compound, symmetry, system, expt., method, remark, result
rhombohedral CdPtH6, "R-3, no. 148", at 3 gigapascals, -, GGA-PBEsol, -, effective mass of electrons 0.40 m0
fcc Ir, Fm-3m, -, "bulk modulus 355 GPa (fcc, 300 K)", r²SCAN, -, K_0 380 GPa
CuPt-ordered Ga2AsSb, R3m, at 1.5 GPa, -, GGA-PBE, -, relative volume change -2.653 %
orthorhombic ZrTi2N3, "Fmmm, no. 69", -, -, GGA-PBEsol, -, DOS within ~0.4 eV of E_F 0.386 states/eV per atom
rhombohedral Hf4Zr3N7, "R-3m, no. 166", [0001] axis strained uniaxially by +0.5%, -, GGA-PBEsol, -, average strain perpendicular to the loading direction -0.146 %
rhombohedral Eu5ZrSn4O15, "R-3m, no. 166", -, -, PBE+U, -, unit-cell parameter a 5.828 Å; c 35.70 Å
BN, -, sheet, -, PET-OMAD-S (machine-learned potential), -, frequency of the lowest Γ-point optical mode (negative values denote imaginary frequencies) 763.7 cm^-1
rock-salt YTe, -, -, volume 28.30 Å³/atom (diffraction), r²SCAN, -, volume per atom 29.3 Å^3/atom
monoclinic CuAlCl2Br2, "Cm, no. 8", [010] axis strained uniaxially by +1%, -, PBE+D3(BJ), doubtful, directionally averaged hole effective mass (harmonic mean) 2.913 m0
KBa4Sb3O, I4/mcm, -, -, GGA-PBE, -, K_0 25 GPa
trigonal Al2NP, "P3m1, no. 156", at 15 gigapascals, -, PBE+D3, -, volume per atom 13.5 Å^3/atom
monoclinic Sn2CdZnO4, "Pm, no. 6", -, -, HSE06@PBE, -, calculated band gap 1.28 eV
BaHfNi4Al6, P6/mmm, +1.2% biaxial strain in the (0001) plane, -, GGA-PBEsol, -, DOS within ~0.4 eV of E_F 0.609 states/eV per atom; strain energy per atom 2.748 meV/atom; avg. in-plane stress (+ = tension) 2.177 GPa
orthorhombic Pb2ZrTiO6, "Pmm2, no. 25", under biaxial strain of +0.5% in the (001) plane, -, HSE03, -, calculated band gap 3.37 eV
NbTaC2, P4/mmm, -, -, r²SCAN, -, density 11.04 g/cm³; avg. NN distance r_NN 2.237 Å; unit-cell parameter a 3.164 Å; c 4.476 Å; ⟨d⟩ from the Nb site to its 6 NNs 2.237 Å
rhombohedral ordered Zr0.5Ti0.5N, "R-3m, no. 166", at 5 gigapascals, -, PBE+SOC, -, DOS within ~0.2 eV of E_F 0.391 states/eV per atom
CaZn2P2, P-3m1, -0.75% biaxial strain in the (11-20) plane, -, GGA-PBEsol, doubtful, direction-averaged optical dielectric constant 11.43; isotropically averaged refractive index n(λ → ∞) 3.380
rhombohedral Y2Sc3N5, "R-3m, no. 166", -, -, GGA-PBEsol, without LO-TO splitting, highest Γ-point phonon frequency 603 cm^-1
La2PbTiO6, R-3, -, -, r2SCAN+rVV10, doubtful, directionally averaged hole effective mass (harmonic mean) 0.810 m0
trigonal Cu2Al3, "P-3m1, no. 164", under biaxial strain of +0.8% in the (0001) plane, -, GGA-PBE, -, out-of-plane strain ε_⊥ for the (0001) orientation -0.316 %
hexagonal Li2MnCr3O8, "P6_3mc, no. 186", keeping the Li2MnV3O8 lattice, -, GGA-PBE, -, avg. NN distance r_NN 1.934 Å; ⟨d⟩ from the Cr site to its 6 NNs 1.974 Å
trigonal Hf2MoCN2, "P3m1, no. 156", -, -, PET-OMat-S (machine-learned potential), -, volume per atom 11.4 Å^3/atom
cubic Cs2TlMnF6, "Fm-3m, no. 225", -, -, vdW-DF-C09, -, formation energy from the elements -2.81 eV per atom
tetragonal Cs2SnClI5, "I4mm, no. 107", at 4 gigapascals, -, GGA-PBE, -, relative volume change -22.04 %
tetragonal In3P2As, "I-4m2, no. 119", "(100)-plane biaxial strain: +1.6%, cell clamped out of plane", -, GGA-PBEsol, -, strain energy per atom 6.022 meV/atom; avg. in-plane stress (+ = tension) 2.185 GPa
ZrTiC2, Pmmn, -, -, optB88-vdW, -, formation energy from the elements -0.79 eV per atom
monoclinic SnGeSi2O8, "C2, no. 5", [100] axis strained uniaxially by -0.8%, -, rigid-ion Morse (force field), -, longitudinal stress in uniaxial tension (+) or compression (−) -0.186 GPa
nordenskiöldine (CaB2SnO6), -, "(10-10)-plane biaxial strain: -1.5%, cell clamped out of plane", -, GGA-PBE, -, strain energy per atom 4.905 meV/atom; avg. in-plane stress (+ = tension) -4.235 GPa
δ-NbN, -, -, "density 8.47 g/cm³ (fcc), a = 4.37 Å (NaCl type)", GGA-PBEsol, -, density 8.504 g/cm³; unit-cell parameter a 4.371 Å; ⟨d⟩ from the Nb site to its 6 NNs 2.185 Å
monoclinic HfZr4NbN6, "Cm, no. 8", under biaxial strain of +3% in the (001) plane, -, r²SCAN, -, largest Nb–ligand distance in the first coordination shell 2.331 Å; out-of-plane strain ε_⊥ for the (001) orientation -1.688 %
tetragonal Fe5Co2PtNi2, "P4/mmm, no. 123", -, -, PET-OMat-S (machine-learned potential), -, elastic constant C11 138.0 GPa; elastic constant C12 187.6 GPa; elastic constant C13 138.8 GPa; elastic constant C33 228.3 GPa; elastic constant C44 98.06 GPa
hexagonal GaS, "P6_3mc, no. 186", -, GaS (β): band gap 2.5 eV (indirect), HSE06@PBE, -, calculated band gap 2.24 eV